Calculated properties

We ran PBE+D3(BJ) on a 2D form of paraguanajuatite (bismuth(III) selenide) (2 layers) and found that its E_vac − E_VBM is 5.6 eV.
When the (110) surface of L10 AuCu (P4/mmm) (6.1 Å film) is calculated with GGA-PBE, the average nearest-neighbor distance is 2.706 Å, the film thickness t from the outermost nuclear positions is 4.065 Å and the shortest interatomic distance is 2.669 Å.
We ran GGA-PBEsol on a (110)-oriented NiRu surface (No. 123) (7.2 Å film) and found that its average nearest-neighbor distance is 2.474 Å, its film thickness t from the outermost nuclear positions is 5.302 Å and its shortest interatomic distance is 2.460 Å.
We ran GGA-PBE on chalcopyrite silver thiogallate and found that its length of lattice vector a is 5.771 Å and its lattice parameter c is 10.62 Å. Experimentally, it has a = 5.755, c = 10.28 Å (chalcopyrite, 298 K).
When Sn substituting for Sb in breithauptite (NiSb) (P63/mmc) (1 in 16) is calculated with r2SCAN meta-GGA, the length of lattice vector a is 3.929 Å, the lattice parameter c is 5.113 Å, the average distance from the dopant site to its 6 nearest neighbors is 2.629 Å and the ΔV/V (per-atom volumes) is -0.192 %.
We ran GGA-PBE on a (110)-oriented TiNbRu2 surface (No. 123) (4.3 Å film) and found that its electron work function is 4.4 eV.
We ran r2SCAN+rVV10 on a sheet of BiSbTe3 (C2/m) (2 layers) and found that its E_vac − E_VBM is 4.9 eV.
We ran TPSS on Sr2RuFeO6 (No. 225) (remark: not the ground state; doubtful) and found that its density of electronic states g(E) within roughly 0.4 eV on either side of the Fermi level is 0.669 states/eV per atom, its electron spin polarization in an energy window around EF is 35.90 % and its largest local spin magnetic moment μ_spin is 1.604 μB.
When TaNbWSe2S4 (No. 8) is calculated with PBE+D3(BJ), the average distance d_avg from S to the 3 nearest atoms is 2.455 Å and the average distance d_avg from Se to the 3 nearest atoms is 2.560 Å.
When a (100)-oriented theta-Al2Cu surface (6.1 Å film) is calculated with r2SCAN meta-GGA, the density of electronic states g(E) within roughly 0.2 eV on either side of the Fermi level is 0.413 states/eV per atom.
When AlInCO (No. 156) is calculated with GGA-PBEsol, the enthalpy of formation is -0.4 eV/atom.
When a (010)-oriented Na5LiC6 surface (No. 44) (12.1 Å film) is calculated with HSE06@PBE, the E_vac − E_VBM is 5.6 eV.
We ran r2SCAN meta-GGA on a Ge dopant on a Bi site (GeBi) (site 2 of 3) in a sheet of In2SbBi (1 in 6) (remark: doubtful) and found that its electron work function is 4.9 eV.
When a neutral N interstitial (N_i) in HfZr3CN3 (No. 38) (32-atom cell) is calculated with r2SCAN meta-GGA, the density of electronic states g(E) within roughly 0.4 eV on either side of the Fermi level is 0.251 states/eV per atom.
When the (11-20) surface of TaPbS2 (P63/mmc) (6.6 Å film) is calculated with r2SCAN+rVV10 (remark: doubtful), the density of electronic states g(E) within roughly 0.2 eV on either side of the Fermi level is 0.259 states/eV per atom.
We ran GGA-PBE on a (11-20)-oriented ordered In0.5Ga0.5As0.5Sb0.5 surface (No. 156) (8.7 Å film) and found that its E_vac − E_VBM is 4.8 eV.
When Hf5GeN8 (No. 166) is calculated with GLLB-SC, the orientationally averaged effective hole mass (harmonic average) is 0.802 m_e.
When a Se dopant on a F site (SeF) (site 3 of 3) in Ba2HF3 (No. 160) (1 in 12) is calculated with GGA-PBEsol, the total spin magnetic moment of the cell is 1 μB and the largest local spin magnetic moment μ_spin is 0.312 μB.
We ran PET-OMAD-S+D3(BJ) (machine-learned potential) on InSb3Te6 (No. 6) and found that its B0 is 49 GPa.
When a (11-20)-oriented MgPbCSe surface (No. 160) (3.9 Å film) is calculated with GGA-PBEsol, the E_vac − E_VBM is 5.2 eV.
We ran GGA-PBEsol on a (010)-oriented In3PAsSb surface (No. 8) (8.7 Å film) and found that its E_vac − E_VBM is 4.9 eV.
When a (110)-oriented Ni3Ga2Sb2 surface (No. 12) (7.3 Å film) is calculated with DFT-LDA, the electron work function is 4.6 eV.
We ran HSE06@PBE on a 2D form of boron nitride (No. 187) (1 layer) and found that its theoretical lowest direct band-gap energy E_dir is 6.115 eV. Experiment gives BN (hexagonal (layered), P63/mmc) a smallest direct gap of 6.42 eV (film, 300 K, photocurrent excitation spectroscopy).
When α-germanium telluride (under +1.6% of biaxial strain in the (0001) plane) is calculated with r2SCAN meta-GGA, the theoretical widest band gap in the vicinity of the Fermi level is 0.467 eV and the theoretical gap between the highest occupied and lowest unoccupied levels is 0.467 eV. Experiment gives unstrained GeTe (R3m) an optical gap of 0.5 eV.
We ran GGA-PBEsol on a (100)-oriented HfNiSi2 surface (No. 31) (3.8 Å film) and found that its average nearest-neighbor distance is 2.385 Å, its film thickness t from the outermost nuclear positions is 2.302 Å and its shortest interatomic distance is 2.278 Å.
When wurtzite aluminum phosphide (No. 186) is calculated with PET-OMAD-S (machine-learned potential), the average volume per atom is 20 Å^3/atom.
We ran GGA-PBEsol on a (11-20)-oriented AgCu2Sn surface (No. 187) (8.1 Å film) (remark: doubtful: the cells may differ in a second way, such as a distortion that only some of them made, so their differences needn't come from the stated change) and found that its density of electronic states g(E) within roughly 0.2 eV on either side of the Fermi level is 0.316 states/eV per atom.
We ran GGA-PBEsol on the (010) surface of Zn2SSe (Cm) (9.7 Å film) and found that its theoretical band gap is 2.2 eV.
When La3Sn4 (No. 11) is calculated with GGA-PBE, the length of lattice vector a is 4.573 Å, the b-axis lattice constant is 16.05 Å and the lattice parameter c is 6.420 Å.
We ran HSE06@PBE on a (0001)-oriented tin dioxide surface (No. 154) (12.5 Å film) and found that its theoretical band gap is 3.2 eV. In experiments on bulk SnO2 (phase not stated), the band gap is 3.6 eV (macroscopic bulk).
When a 2D form of ordered Hf0.5Zr0.5SSe (No. 8) (2 layers) is calculated with DFT-LDA (remark: doubtful), the E_vac − E_VBM is 6.0 eV.
We ran MACE-MPA-0 (machine-learned potential) on ordered Sn0.75Si0.25 (No. 115) and found that its average volume per atom is 31 Å^3/atom.